Simulation summary

Calculations on Sr$_5$Mg [P$\bar{6}$2m, #189] (in the Ca$_5$Mg lattice) with DFT-PBEsol (remark: doubtful: the average over energy may be far from the value at the Fermi level itself, and can even change the other way) yield a density of states within about 0.2 eV of the Fermi energy of 0.911 states/eV per atom.

Calculations on defect chalcopyrite manganese selenogallate ((001)-plane biaxial strain: -3.6%, cell clamped out of plane) with mBJ yield a largest on-site spin moment of 4.203 μ_B. In the lab, unstrained MnGa2Se4 (I-4) shows an ordered moment of 4.8 μB (for Mn, neutron powder diffraction at 4.2 and 3 K).

Calculations on CaIn$_2$PbBr$_6$ [R3, #146] with DFT-HSE06 yield a theoretical VBM–CBM gap of 3.84 eV.

Calculations on CrRu$_2$Ga [Fm$\bar{3}$m, #225] with DFT (LDA) yield a magnetic moment per atom of 0.27 μ_B/atom.

With HSE12s, we obtain for Pb$_2$CdS$_2$Se [P$\bar{3}$m1, #164] (P = 3 GPa) a theoretical minimum direct band gap of 1.192 eV.

With DFT-PBEsol, we obtain for Ge$_2$CN$_4$ [Aea2, #41] a mean atomic volume of 14.8 Å3/atom.

Calculations on Sr2IrNiO6 [I4/m] with SevenNet-0 (machine-learned potential) yield a mean atomic volume of 12.6 Å3/atom.

With DFT-r2SCAN, we obtain for LiNbO3-type ZnTiO3 [R3c] (+0.8% uniaxial strain along [1-100]) (remark: without LO-TO splitting) a highest phonon wavenumber at q = 0 (without LO–TO splitting) of 780 cm⁻¹.